Calculated properties

TaNb2N3 (space group P-6m2), neutral Ta vacancy, 24-atom cell | r2SCAN | mean outward shift of the defect site's first shell of neighbours: 0.082 Å | largest shift of a host atom: 0.115 Å
rhombohedral Ti4C3N(11-20) surface (space group #166), 7.6-Å-thick slab | BLYP | work function: 3.31 eV
alpha-WP2(100) surface, 14.9-Å-thick slab | LDA | density of states within about 0.2 eV of the Fermi level: 0.439 states/eV per atom
Al-Cu compound AlCu, slab cut parallel to the (100) plane, around 11 Å in thickness | r2SCAN (remark: doubtful) | density of states within about 0.2 eV of the Fermi level: 0.351 states/eV per atom
orthorhombic SiO2(010) surface (space group #33), 14.2-Å-thick slab | PBEsol | electron affinity: 4.46 eV [measured: SiO2 (phase not stated): electron affinity = 0.9 eV]
rhombohedral B2AsSb (space group #160) | PET-OMAD-S (machine-learned potential) | volume: 15.7 Å³ per atom
rock-salt MnO (space group #225) | PBEsol (remark: not the ground state) | lattice constant a: 4.339 Å | density: 5.766 g/cm³ | mean distance to the nearest neighbour: 2.170 Å | shortest distance between two atoms: 2.170 Å [measured: a = 4.434 Å (NaCl type, 298 K), density = 5.45 g/cm³ (rocksalt)]
rhombohedral Ge3Si5 (space group #160), Sb on the Ge site (SbGe) (site 3 of 3), site fraction 1/12 | PBE | calculated widest gap near the Fermi level: 0.452 eV | calculated gap between filled and empty levels: 0.000 eV
MoWSe3Te, sheet | PBEsol | mean electron effective mass: 0.86 electron masses
monoclinic rubidium gold iodide RbAuI3 (space group #12) | PBEsol | lattice constant a: 13.32 Å | lattice constant b: 7.890 Å | lattice constant c: 8.451 Å | density: 5.636 g/cm³ | mean distance to the nearest neighbour: 2.855 Å | β of the conventional cell: 118.4 ° [measured: a = 13.447, b = 7.873, c = 8.767 Å (single crystal, 200 K, single-crystal X-ray diffraction, on the paper's own axes)]
ScTlS2 (space group P63/mmc) | LAK | calculated widest gap near the Fermi level: 1.452 eV | calculated gap between filled and empty levels: 1.452 eV [measured: band gap = 1.51 eV (optical)]
B2 AlNi(110) surface (space group #221), 4.0-Å-thick slab | LDA | density of states within about 0.2 eV of the Fermi level: 0.659 states/eV per atom
rhombohedral yttrium chloride YCl (space group #166), two-dimensional (2D) nanosheet, 3-layer slab | rev-vdW-DF2 | density of states within about 0.2 eV of the Fermi level: 1.637 states/eV per atom
monoclinic indium gallium antimonide In4GaSb5 (space group #8) | r2SCAN | density of states within about 0.4 eV of the Fermi level: 0.023 states/eV per atom
AlAs, (110) film, about 14 Å thick | PBE | ionization potential: 5.20 eV
triclinic TiGeSi2N4O2 (space group #1) | PBE | density: 3.185 g/cm³ | mean distance to the nearest neighbour: 1.712 Å | lattice constant a: 5.096 Å | lattice constant b: 5.511 Å | lattice constant c: 5.529 Å | mean distance from Ge to its 4 nearest neighbours: 1.834 Å